{"formula": "BiScSe", "sg": "Pnma", "xc": "HSE", "calculated band gap [eV]": 0.62}
{"formula": "Sr₄CoTaO₈", "sg": "Cmmm", "xc": "HSE", "calculated band gap [eV]": 3.85}
{"formula": "Na3OBr", "sg": "Pm-3m", "xc": "HSE", "calculated band gap [eV]": 3.40}
{"formula": "CuHgInTe₃", "sg": "Cm", "xc": "HSE", "calculated band gap [eV]": 0.55}
{"formula": "BaTi4O9", "sg": "Pmmn", "xc": "HSE", "calculated band gap [eV]": 4.44, "lab value": "band gap = 3.7 eV"}
{"formula": "SrCu₂Sb₂", "sg": "P4/nmm", "xc": "r²SCAN", "calculated band gap [eV]": 0.00, "lab value": "band gap = 0 eV (a metal, no gap)"}
{"formula": "dolomite-type BaSn(BO₃)₂", "xc": "HSE", "calculated band gap [eV]": 5.73}
{"formula": "YPdSn", "sg": "P-62m", "xc": "r²SCAN", "calculated band gap [eV]": 0.00}
{"formula": "Sr2CuAl7", "sg": "P4mm", "xc": "r²SCAN", "calculated band gap [eV]": 0.00}
{"formula": "Bi8In3GaNb4O28", "sg": "P2/m", "xc": "HSE", "calculated band gap [eV]": 3.00}
{"formula": "InAlTe₃", "sg": "Cc", "xc": "an optimally tuned hybrid with spin-orbit coupling", "calculated band gap [eV]": 1.72}
{"formula": "stannite-type CZGeS", "xc": "HSE", "calculated band gap [eV]": 1.68, "lab value": "band gap = 2.25 eV (stannite, 300 K, direct)"}